AlP3N3Cl9 (Pmn21): calculated and measured properties

Volume. Calculations give 23.32 Å³/atom with r2SCAN+rVV10. Experiment gives 23.64 Å³/atom (100 K, diffraction) and 23.66 Å³/atom (100 K, diffraction).